Computed values

Within HSE06, ZnTl<sub>2</sub>SiTe<sub>4</sub> (I-42m) is found to have a calculated smallest direct band-gap energy E<sub>g</sub>,dir of 0.88 eV. Within r²SCAN, TlLu<sub>2</sub>C (P6<sub>3</sub>/mmc) is found to have a formation energy per atom of -0.56 eV/atom. Within phonons alone in r2SCAN, at 300 K, Al<sub>2</sub>BeHo<sub>2</sub>B<sub>7</sub> (Amm2) is found to have an electronic mean free path ℓ at T = 300 K calculated with r²SCAN of 18.7 nm. ScCaAsF<sub>2</sub> (P6<sub>3</sub>mc) was studied in r²SCAN, where its volume equals 17.0 A^3/atom. Os<sub>6</sub>VTiB<sub>16</sub> (P-6m2) was studied in r²SCAN, where its calculated VBM–CBM gap equals 0.00 eV. Bi2BeO4 (Fddd) was studied in r2SCANh (remark: without LO-TO splitting), where its highest phonon wavenumber at q = 0 (without LO–TO splitting) equals 766 cm⁻¹. Measurements on HfO2 (P21/c) find a highest zone-centre phonon of 773 cm⁻¹ (Raman scattering). monoclinic HfO<sub>2</sub> was studied in PBE0 (remark: without LO-TO splitting), where its highest phonon wavenumber at q = 0 (without LO–TO splitting) equals 775 cm⁻¹. Within r2SCAN+U, VNi<sub>7</sub>O<sub>8</sub> (Fm-3m) is found to have a formation energy per atom of -1.33 eV/atom.